First-principles data

crystal & space group & system & theory & remark & result & measured \\
\hline
Pt3P2S8 & P-3m1 & - & r2SCAN+rVV10 & - & Fröhlich coupling constant for electrons 0.23; large electron polaron binding energy 11.1 meV; Fröhlich polaron mass for electrons 0.678 m_e; static dielectric constant used in the polaron calculation 6.7; mode-averaged longitudinal polar-optical phonon energy 46 meV & - \\
Cu8CoMn7O16 & P-1 & - & r2SCAN+U & - & bulk modulus K 133 GPa & - \\
Sc3S4 & C2/m & (101) surface & r2SCAN meta-GGA & - & work function 3.68 eV & - \\
Ta2Ru3Pd3 & Pmmm & - & r2SCAN meta-GGA & - & bulk modulus K 265 GPa & - \\
Mg4Zr & C2/m & - & r2SCAN meta-GGA & - & E_f 0.00 eV atom⁻¹ & - \\
orthorhombic perovskite YGaO3 & - & - & r2SCAN meta-GGA & - & theoretical density 6.23 g/cm^3; energy relative to competing phases 31 meV atom⁻¹; energy of cohesion 6.07 eV atom⁻¹ & - \\
ScTiO & P4/nmm & - & r2SCAN+rVV10 & - & bulk modulus K 152 GPa & - \\
TbCoSi & P4/nmm & - & r2SCAN, with faces that a learned potential relaxed and DFT didn't & - & formation energy of a 5 nm nanoparticle from MLIP-relaxed slabs (no DFT relaxation) -0.502 eV atom⁻¹ & - \\
Ca3Ni2O7 & Cmc21 & - & r2SCAN meta-GGA & - & bulk modulus K 155 GPa & - \\
Rb2HgSiSe4 & I-42m & - & HSE06 hybrid DFT & - & theoretical Eg^dir 2.86 eV; bandgap calculated with spin–orbit coupling (SOC) 2.72 eV & - \\
HoSeBr & Pmmn & interstitial Co (Co_i) & the study of a defect (r2SCAN+rVV10, against HSE06's band edges) & - & defect formation energy for a midgap Fermi level, minimized over the allowed atomic chemical potentials 1.19 eV; formation energy of the interstitial with the Fermi level at midgap, referenced to the pure element 1.19 eV & - \\
ZrPdSb & Pnma & - & r2SCAN meta-GGA & - & volume per atom 19.7 Å³ per atom & volume 19.17 Å³/atom (diffraction) \\
V2B3 & Cmcm & (131) surface & the study of adsorption in HSE06 (starting from r2SCAN's structures) & - & HSE06 ΔE_ads(H) -0.694 eV; CO adsorption energy (HSE06) -1.37 eV; HSE06-calculated ΔE_H* − ΔE_CO* 0.68 eV & - \\
Lu3Ni2Ga4 & Pnma & (103) surface, no spin & r2SCAN meta-GGA & - & surface formation energy 1.25 J/m² & - \\
Li2Mn3Si3O10 & C2/c & - & r2SCAN+U & - & modulus of rigidity 45 GPa; E 117 GPa & - \\
In2SiSe & I-42d & - & r2SCAN meta-GGA & - & E_f -0.27 eV atom⁻¹ & - \\
CeNiSi2 & Cmcm & - & r2SCAN+rVV10 & - & theoretical density 6.28 g/cm^3; energy relative to competing phases -43 meV atom⁻¹; energy of cohesion 5.57 eV atom⁻¹; density of states at the Fermi level 0.86 per eV per atom & density 6.12 g/cm³ (CeNiSi2 type, X-ray density, X-ray diffraction) \\
FeB-type zirconium monogermanide & - & (001) surface & r2SCAN meta-GGA & - & work function 3.75 eV & - \\
Mg2TiIr3 & Cmmm & (001) surface & r2SCAN meta-GGA & - & surface formation energy 2.13 J/m² & - \\
DyCuAl3 & I4mm & - & r2SCAN meta-GGA & - & volume per atom 17.9 Å³ per atom & - \\
Rh3BSb & P63/mmc & (10-11) surface & r2SCAN meta-GGA & - & work function 4.55 eV & - \\
Nb3Sb2Te5 & P42/mnm & (112) surface & r2SCAN meta-GGA & - & surface formation energy 0.87 J/m² & - \\
Zn2FeSbO6 & R3 & - & HSE06 hybrid DFT & - & magnetic moment per atom 0.00 μB per atom & - \\
Gd3Zn11 & Immm & (103) surface & r2SCAN meta-GGA & - & surface formation energy 1.29 J/m² & - \\
M-neodymium tantalate & - & - & HSE06 hybrid DFT & - & theoretical density 8.13 g/cm^3; energy relative to competing phases -58 meV atom⁻¹ & - \\
Sm3Si6N11 & P4bm & (001) surface & r2SCAN meta-GGA & may be polar & surface formation energy 2.25 J/m² & - \\
LiBa4CuO4(CO3)2 & I-42m & (101) surface & r2SCAN meta-GGA & - & IP 3.93 eV & - \\
Zr3CdO & Cmcm & - & r2SCAN meta-GGA & - & theoretical density 7.33 g/cm^3; energy relative to competing phases 29 meV atom⁻¹; energy of cohesion 5.41 eV atom⁻¹; density of states at the Fermi level 0.56 per eV per atom & - \\
Y3AlO6 & Cmc21 & (110) surface, against: Si & HSE06, as a correction to r2SCAN & - & ionisation energy calculated with HSE06 6.14 eV; E_vac − EC (HSE06) 0.06 eV & - \\
MnPd6Bi & P4/mmm & - & r2SCAN meta-GGA & - & lowest antisite pair formation energy 0.13 eV & - \\
Li4MnNbW2O12 & P1 & - & r2SCAN meta-GGA & - & volume per atom 10.2 Å³ per atom & - \\
Ga2Ti5N3 & R-3m & dilute Cu solute & r2SCAN meta-GGA & - & solution energy of Cu relative to its pure element 0.42 eV; dissolution energy of copper at saturation 0.42 eV; misfit volume of Cu -0.9 Å3; heat of solution at saturation minus that from the element 0.00 eV & - \\